{"formula": "Cu5Au5Sn2", "sg": "P2", "case": "at 7.5 GPa", "xc": "BEEF-vdW", "average DOS within approximately ±0.4 eV of the Fermi level [states/eV per atom]": 0.274}
{"formula": "WNi2Si3", "sg": "Pmc2_1, No. 26", "xc": "GGA-PBEsol", "average DOS within approximately ±0.4 eV of the Fermi level [states/eV per atom]": 0.246}
{"formula": "Co4Pd5PtNi2", "sg": "P1, No. 1", "case": "P1 atomic arrangement with 25% mixed pairs", "xc": "GGA-PBEsol", "average DOS within approximately ±0.4 eV of the Fermi level [states/eV per atom]": 1.175, "spin polarization near E_F [%]": -61.52, "maximum local spin moment [μ_B]": 1.973, "E − E(P1 order, 40% unlike pairs) [meV/atom]": -9.073}
{"formula": "In5GaNAs5", "sg": "Cm", "case": "at 4 GPa", "xc": "DFT-LDA", "average DOS within approximately ±0.4 eV of the Fermi level [states/eV per atom]": 0.112}
{"formula": "HfMoSn2S8", "sg": "C2/m, No. 12", "xc": "GGA-PBEsol", "average DOS within approximately ±0.4 eV of the Fermi level [states/eV per atom]": 0.455}
{"formula": "UVC2", "sg": "Pnma", "xc": "HISS", "average DOS within approximately ±0.4 eV of the Fermi level [states/eV per atom]": 0.455}
{"formula": "Y6AsBi3Sb2", "sg": "C2, No. 5", "xc": "DFT-LDA", "average DOS within approximately ±0.4 eV of the Fermi level [states/eV per atom]": 0.180}
{"formula": "Ti3MoPd2", "sg": "P-3m1, No. 164", "case": "pressure: 12 GPa", "xc": "r²SCAN", "average DOS within approximately ±0.4 eV of the Fermi level [states/eV per atom]": 0.900}
{"formula": "PdPtS4", "sg": "Pca2_1, No. 29", "xc": "GGA-PBEsol", "average DOS within approximately ±0.4 eV of the Fermi level [states/eV per atom]": 0.654}
{"formula": "Ru6HfGe4", "sg": "P-6m2, No. 187", "xc": "r²SCAN", "average DOS within approximately ±0.4 eV of the Fermi level [states/eV per atom]": 0.837, "Hill shear modulus [GPa]": 79.55, "polycrystalline Young's modulus (Hill) [GPa]": 213.5, "stiffness matrix element C11 [GPa]": 321.1, "stiffness matrix element C12 [GPa]": 180.9, "stiffness matrix element C13 [GPa]": 180.2}
{"formula": "Cs2RbZn12As9", "sg": "Cmmm, No. 65", "xc": "GGA-PBEsol", "average DOS within approximately ±0.4 eV of the Fermi level [states/eV per atom]": 0.082}
{"formula": "VHfS4", "sg": "I-4, No. 82", "case": "alternating spin-up and spin-down (001) planes", "xc": "r²SCAN", "remark": "doubtful: the average over energy may be far from the value at the Fermi level itself, and can even change the other way", "average DOS within approximately ±0.4 eV of the Fermi level [states/eV per atom]": 0.278}
{"formula": "Ni9GaGe2", "sg": "I4/mmm, No. 139", "case": "I4/mmm atomic arrangement with 56% mixed pairs", "xc": "GGA-PBEsol", "average DOS within approximately ±0.4 eV of the Fermi level [states/eV per atom]": 0.907, "spin polarization near E_F [%]": -5.06, "maximum local spin moment [μ_B]": 0.053, "configurational energy (P4/mmm ordering taken as zero) [meV/atom]": -0.543}
{"formula": "Fe5Pt4Ni4", "sg": "I4/m", "xc": "GGA-PBEsol", "average DOS within approximately ±0.4 eV of the Fermi level [states/eV per atom]": 1.080, "spin polarization near E_F [%]": -41.92, "maximum local spin moment [μ_B]": 2.766}
{"formula": "NbFe2Co8", "sg": "C2/m, No. 12", "xc": "HSE", "average DOS within approximately ±0.4 eV of the Fermi level [states/eV per atom]": 0.381, "spin polarization near E_F [%]": -35.87, "maximum local spin moment [μ_B]": 3.204}
{"formula": "BaSrMg5Cu5", "sg": "Pmmm, No. 47", "xc": "r²SCAN", "average DOS within approximately ±0.4 eV of the Fermi level [states/eV per atom]": 0.493}
{"formula": "EuIn2", "sg": "Imma, No. 74", "case": "constrained to the EuCd2 lattice", "xc": "GGA-PBEsol", "average DOS within approximately ±0.4 eV of the Fermi level [states/eV per atom]": 1.778, "spin polarization near E_F [%]": 72.06, "Hill shear modulus [GPa]": 36.46, "polycrystalline Young's modulus (Hill) [GPa]": 90.44, "maximum local spin moment [μ_B]": 6.986, "polycrystalline Poisson's ratio ν (Hill average)": 0.240}
{"formula": "AuZn5", "sg": "P2_1/m, No. 11", "xc": "DFT-LDA", "average DOS within approximately ±0.4 eV of the Fermi level [states/eV per atom]": 0.258}
{"formula": "MgNi2Ga", "sg": "Pm-3m, No. 221", "xc": "SOGGA", "average DOS within approximately ±0.4 eV of the Fermi level [states/eV per atom]": 0.541}
{"formula": "La6Bi3PSe2", "sg": "C2/m", "xc": "HSE12", "average DOS within approximately ±0.4 eV of the Fermi level [states/eV per atom]": 0.285}
{"formula": "TiTa2Mo", "sg": "Pm-3m, No. 221", "xc": "GGA-PBEsol", "average DOS within approximately ±0.4 eV of the Fermi level [states/eV per atom]": 1.346, "configurational energy (Fm-3m ordering taken as zero) [meV/atom]": -1.347}
{"formula": "Ca2RuO4", "sg": "Cmce", "xc": "MS-PBEl", "average DOS within approximately ±0.4 eV of the Fermi level [states/eV per atom]": 0.263, "spin polarization near E_F [%]": -53.18, "maximum local spin moment [μ_B]": 1.434, "measured": "Ca2RuO4 (S-Pbca (insulating)): ordered moment = 1.3 μB (for Ru, neutron powder diffraction)"}
{"formula": "La2CoIr3B4C2", "sg": "C222, No. 21", "xc": "BEEF-vdW", "average DOS within approximately ±0.4 eV of the Fermi level [states/eV per atom]": 0.570}
{"formula": "TaPt3", "sg": "Pmmn, No. 59", "xc": "DFT-LDA", "average DOS within approximately ±0.4 eV of the Fermi level [states/eV per atom]": 0.540}
{"formula": "Y6Al3O2", "sg": "I4/mmm, No. 139", "xc": "GGA-PBEsol", "average DOS within approximately ±0.4 eV of the Fermi level [states/eV per atom]": 0.567, "Hill shear modulus [GPa]": 28.15, "polycrystalline Young's modulus (Hill) [GPa]": 74.53, "stiffness matrix element C11 [GPa]": 119.3, "stiffness matrix element C12 [GPa]": 56.46, "stiffness matrix element C13 [GPa]": 46.93}
{"formula": "InAl3As4", "sg": "Fmmm", "xc": "TASK", "average DOS within approximately ±0.4 eV of the Fermi level [states/eV per atom]": 0.319}
{"formula": "TiWS2Se2", "sg": "P-3m1", "case": "+1% biaxial strain in the (0001) plane, other dimensions held", "xc": "r2SCAN+D3(BJ)", "average DOS within approximately ±0.4 eV of the Fermi level [states/eV per atom]": 0.264, "strain energy per atom [meV/atom]": 2.905, "direction-averaged in-plane stress σ_ip (positive for tension) [GPa]": 2.292}
{"formula": "In5AlN4As2", "sg": "P3m1", "case": "on the lattice of In5AlN4P2", "xc": "OFR2", "average DOS within approximately ±0.4 eV of the Fermi level [states/eV per atom]": 0.131}
{"formula": "SrCoGaO6", "sg": "P-31c, No. 163", "xc": "WC", "average DOS within approximately ±0.4 eV of the Fermi level [states/eV per atom]": 0.575, "spin polarization near E_F [%]": -90.38, "maximum local spin moment [μ_B]": 1.379}
{"formula": "Ta3Nb4C2N5", "sg": "R3m, No. 160", "case": "pressure: 8 GPa", "xc": "GGA-PBEsol", "average DOS within approximately ±0.4 eV of the Fermi level [states/eV per atom]": 0.382}
{"formula": "Hf2Nb7C6", "sg": "P1, No. 1", "xc": "r²SCAN", "average DOS within approximately ±0.4 eV of the Fermi level [states/eV per atom]": 0.304}
{"formula": "Fe2CuPdTe8", "sg": "C2/m", "xc": "DFT-LDA", "average DOS within approximately ±0.4 eV of the Fermi level [states/eV per atom]": 0.753, "spin polarization near E_F [%]": -5.84, "maximum local spin moment [μ_B]": 0.147}